First-principles data

Gallium replacing lead in PbMgS2 (space group R-3m, No. 166) (1 in 16) was studied in HSE06, where its theoretical max. energy gap near EF equals 1.171 eV and its theoretical HOMO-LUMO energy gap ΔEHL equals 0.000 eV. A neutral oxygen interstitial in Sr3GeSe4 (space group Pmn21, No. 31) (32-atom cell) was studied in HISS, where its theoretical max. energy gap near EF equals 2.602 eV and its theoretical HOMO-LUMO energy gap ΔEHL equals 2.602 eV. Within r²SCAN+rVV10, zirconium replacing ruthenium in RuLaBa2O6 (space group P-1, No. 2) (1 in 4) (remark: not the ground state) is found to have a theoretical max. energy gap near EF of 0.877 eV and a theoretical HOMO-LUMO energy gap ΔEHL of 0.000 eV. Within HSEsol, tungsten replacing cerium in ceria (CeO2) (1 in 16) is found to have a theoretical max. energy gap near EF of 2.704 eV, a theoretical HOMO-LUMO energy gap ΔEHL of 0.487 eV, a net spin magnetization integrated over the cell of 2 Bohr magnetons and a highest spin magnetic moment among all atomic sites of 1.312 Bohr magnetons. When undoped CeO2 (Fm-3m) is measured, the band gap is 3.19 eV. Within HSE06, potassium replacing sodium (site 1 of 2) in AgNa4I5 (space group R-3m, No. 166) (1 in 16) is found to have a theoretical max. energy gap near EF of 3.700 eV and a theoretical HOMO-LUMO energy gap ΔEHL of 3.700 eV. Within DD-RSH-CAM+SOC, ZnMoO4 (space group P2/c) is found to have a theoretical max. energy gap near EF of 4.497 eV and a theoretical HOMO-LUMO energy gap ΔEHL of 4.497 eV. Measurements on ZnMoO4 (P2/c) find a band gap of 3.22 eV (wolframite). Within r²SCAN0, wurtzite MgSe (space group P63mc, No. 186) is found to have a theoretical max. energy gap near EF of 4.781 eV and a theoretical HOMO-LUMO energy gap ΔEHL of 4.781 eV. As measured, MgSe (zinc blende, F-43m) has a band gap of 4.05 eV (300 K). Polonium replacing tellurium in Ag2TeS2Se (space group Cc, No. 9) (1 in 8) was studied in HSE06, where its theoretical max. energy gap near EF equals 2.328 eV and its theoretical HOMO-LUMO energy gap ΔEHL equals 2.328 eV. Within DD-RSH-CAM, a neutral S vacancy (site 1 of 4) in Cd5ZnS4Se2 (space group P3m1) (36-atom cell) is found to have a theoretical max. energy gap near EF of 2.005 eV and a theoretical HOMO-LUMO energy gap ΔEHL of 2.005 eV. Be substituting for Cu in Cu3N (space group Pm-3m) (1 in 24) was studied in HSE06, where its theoretical max. energy gap near EF equals 0.729 eV and its theoretical HOMO-LUMO energy gap ΔEHL equals 0.000 eV. In the lab, undoped Cu3N (anti-ReO3, Pm-3m) shows an optical gap of 1.92 eV (UV-vis absorption). In4Ga3P6As (space group Imm2) was studied in optB88-vdW, where its theoretical max. energy gap near EF equals 0.596 eV and its theoretical HOMO-LUMO energy gap ΔEHL equals 0.596 eV. Within PBEsol+D3, Ag substituting for Pb in alpha-PbO (space group P4/nmm) (12.5% Ag) is found to have a theoretical max. energy gap near EF of 0.629 eV and a theoretical HOMO-LUMO energy gap ΔEHL of 0.137 eV. Experimentally, undoped PbO (tetragonal, P4/nmm) has a band gap of 1.9 eV (indirect). Within DD-PBE0, chlorine replacing sulfur (site 2 of 3) in InPS3Se (space group P1, No. 1) (1 in 18) is found to have a theoretical max. energy gap near EF of 1.753 eV, a theoretical HOMO-LUMO energy gap ΔEHL of 1.753 eV, a net spin magnetization integrated over the cell of 1 Bohr magnetons and a highest spin magnetic moment among all atomic sites of 0.243 Bohr magnetons. PtGeS2Se (space group C2/m, No. 12) was studied in HSE06, where its theoretical max. energy gap near EF equals 1.784 eV and its theoretical HOMO-LUMO energy gap ΔEHL equals 1.784 eV. Within PBEsol+U, delafossite CuYO2 (space group R-3m, No. 166) is found to have a theoretical max. energy gap near EF of 2.850 eV and a theoretical HOMO-LUMO energy gap ΔEHL of 2.850 eV. Experimentally, CuYO2 (phase not stated) has an optical gap of 3.5 eV. Within PBEsol, palladium replacing silicon (site 1 of 2) in keatite (SiO2) (space group P43212, No. 96) (1 in 12) is found to have a theoretical max. energy gap near EF of 2.380 eV and a theoretical HOMO-LUMO energy gap ΔEHL of 0.175 eV. Experimentally, undoped SiO2 (phase not stated) has a band gap of 9.0 eV (indirect). Within HSE06, bismuth replacing magnesium in Zn2CdMgO4 (space group P-42m, No. 111) (1 in 4) is found to have a theoretical max. energy gap near EF of 2.272 eV and a theoretical HOMO-LUMO energy gap ΔEHL of 0.000 eV. Within DD-r²SCANH, GaAlAsSb (space group P-4m2) is found to have a theoretical max. energy gap near EF of 1.226 eV and a theoretical HOMO-LUMO energy gap ΔEHL of 1.226 eV. Rhenium replacing zinc in Al2ZnO4 spinel (space group Fd-3m, No. 227) (1 in 8) was studied in PBEsol0 (remark: doubtful: a missing or small moment may come from starting with too little spin, or none), where its theoretical max. energy gap near EF equals 3.954 eV, its net spin magnetization integrated over the cell equals 0.999 Bohr magnetons and its highest spin magnetic moment among all atomic sites equals 0.750 Bohr magnetons. SnAg2SiTe4 (space group Fmm2, No. 42) was studied in RS-DDH, where its theoretical max. energy gap near EF equals 0.622 eV and its theoretical HOMO-LUMO energy gap ΔEHL equals 0.622 eV. Within PBEsol, orthorhombic MnCsO4 is found to have a theoretical max. energy gap near EF of 2.224 eV and a theoretical HOMO-LUMO energy gap ΔEHL of 2.224 eV. Within HISS, silicon replacing germanium in ZnGeO3 (space group Pnma, No. 62) (1 in 8) is found to have a theoretical max. energy gap near EF of 5.283 eV and a theoretical HOMO-LUMO energy gap ΔEHL of 5.283 eV. Within HSE06, lutetium replacing tellurium in β-TeO3 (12.5% Lu) is found to have a theoretical max. energy gap near EF of 1.756 eV, a theoretical HOMO-LUMO energy gap ΔEHL of 0.142 eV, a net spin magnetization integrated over the cell of 3 Bohr magnetons and a highest spin magnetic moment among all atomic sites of 0.363 Bohr magnetons. As measured, undoped TeO3 (VF3-type rhombohedral (phase I, beta-TeO3), R-3c) has a band gap of 3.25 eV (powder). A neutral Zn vacancy (site 3 of 7) in MgZn7S5Se3 (space group P3m1) (48-atom cell) was studied in r²SCAN+rVV10, where its theoretical max. energy gap near EF equals 2.011 eV and its theoretical HOMO-LUMO energy gap ΔEHL equals 0.000 eV. Within HSEsol, nickel replacing silicon in ilmenite-type ZnSiO3 (1 in 14) (remark: doubtful) is found to have a theoretical max. energy gap near EF of 3.412 eV. Within r²SCAN, MgZn2O3 (space group P-3m1) is found to have a theoretical max. energy gap near EF of 2.260 eV and a theoretical HOMO-LUMO energy gap ΔEHL of 2.260 eV. In the lab, MgZn2O3 (alloy, P63mc) shows a band gap of 3.99 eV (film, optical transmission). Within r²SCAN, neutral antisite aluminum on the magnesium sublattice in Al2MgSe4 (space group P-42m, No. 111) (28-atom cell) is found to have a theoretical max. energy gap near EF of 2.505 eV and a theoretical HOMO-LUMO energy gap ΔEHL of 0.000 eV. Scandium replacing gallium in hexagonal GaInO3 (space group P63/mmc, No. 194) (1 in 6) was studied in HSEsol, where its theoretical max. energy gap near EF equals 3.608 eV and its theoretical HOMO-LUMO energy gap ΔEHL equals 3.608 eV. In the lab, undoped GaInO3 (β-Ga2O3 type, C2/m) shows a band gap of 3.3 eV (approximate). A neutral vacancy on the tellurium sublattice in Cu2GeSeTe2 (space group Cmc21, No. 36) (36-atom cell) was studied in HSE06, where its theoretical max. energy gap near EF equals 0.404 eV and its theoretical HOMO-LUMO energy gap ΔEHL equals 0.404 eV. Neutral antisite iron on the sulfur sublattice in α-FeSO4 (36-atom cell) was studied in HSE06 (remark: doubtful: the result may owe much to the strain of another method's geometry), where its theoretical max. energy gap near EF equals 0.831 eV and its theoretical HOMO-LUMO energy gap ΔEHL equals 0.387 eV. Sulfur replacing oxygen (site 1 of 2) in Mn3NaO6 (space group C2/m, No. 12) (1 in 18) was studied in PBEsol, where its theoretical max. energy gap near EF equals 0.691 eV and its theoretical HOMO-LUMO energy gap ΔEHL equals 0.000 eV. zinc-blende CdS (space group F-43m) was studied in PBEsol+D3, where its theoretical max. energy gap near EF equals 1.146 eV and its theoretical HOMO-LUMO energy gap ΔEHL equals 1.146 eV. Experiment gives it a band gap of 2.42 eV (sphalerite, 298 K).